How well do first-principles methods describe C9H3N3 (P21)?

Volume
- calculated, r²SCAN+rVV10: 12.77 Å³/atom
- lab: 13.44 Å³/atom (173 K, diffraction)
- lab: 13.63 Å³/atom (293 K, diffraction)